Computed values

revPBE gives half-Heusler PdMnSb (space group F-43m) a density of states within about 0.2 eV of the Fermi energy of 0.310 states/eV per atom, an average Fermi velocity of 7.556 10⁵ m/s, a near-EF spin polarization of 45.63 % and a largest on-site spin moment of 3.925 μ_B. When PdMnSb (F-43m) is measured, the ordered moment is 3.95 μB (for Mn, XMCD sum rules).
MACE-MPA-0 (machine-learned potential) gives CuAlCr2Se6 (space group R3) a mean atomic volume of 20.4 Å³/atom.
MACE-MPA-0 (machine-learned potential) predicts that NbO (space group Pm-3m) (+1% biaxial strain in the (001) plane) has a lowest optical-branch frequency at the BZ center (negative for an imaginary mode) of 50.20 1/cm.
PBEsol gives ordered Si0.1Ge0.9 (space group Imm2) an a of 4.010 Å, a unit-cell parameter b of 20.01 Å, a length of lattice vector c of 5.649 Å, a crystal density of 4.997 g/cm³, a nearest-neighbor distance averaged over all atoms of 2.439 Å and a minimum first-shell distance around Si of 2.409 Å.
SevenNet-l3i5 (machine-learned potential) predicts that AlGaCu (space group F-43m) has a G_Hill of 23.86 GPa, a VRH Young's modulus of 65.76 GPa, an elastic stiffness constant C11 of 116.0 GPa, an elastic stiffness constant C12 of 76.61 GPa, an elastic stiffness constant C44 of 27.11 GPa and a Hill-averaged Poisson ratio of 0.378.
PBEsol predicts that LaAuSSe (space group Amm2) (under 1 GPa pressure) has a density of states within about 0.2 eV of the Fermi energy of 0.211 states/eV per atom and an average Fermi velocity of 9.011 10⁵ m/s.
LDA gives NiPdGe2 (space group Pmn21) (remark: doubtful: it includes the strain energy of another functional's geometry) an E_f of -0.40 eV/atom.
PBE+D3 predicts that Hg3STe2 (space group P3m1) ([0001] axis strained uniaxially by +0.75%) has a total energy per atom referenced to zero strain of 0.276 meV atom⁻¹ and a uniaxial tensile stress (negative in compression) of 0.369 GPa.
PBE predicts that AuPt (space group R-3m) has a mean atomic volume of 16.7 Å³/atom.
PBE+D3(BJ) predicts that ordered AuGaS0.25Se1.75 (space group P3m1) has a mean atomic volume of 25.5 Å³/atom.
PBEsol predicts that InCu2ScO4 (space group C2/m) ([001] axis strained uniaxially by +1.5%) has a mean atomic volume of 13.3 Å³/atom.
r2SCAN predicts that Zr3CaBa2O9 (space group P-3m1) has a me* of 0.52 m_e.